Q: What does GGA-PBE give for PtSi (Fm-3m)?
A: The formation enthalpy is -0.33 eV per atom.
In experiments on PtSi (Pnma), the formation enthalpy is -120 kJ/mol (298.15 K).

Q: What does GGA-PBEsol give for Tl5CuSe8 (P-42m)?
A: The mean atomic volume is 28.3 Å³/atom.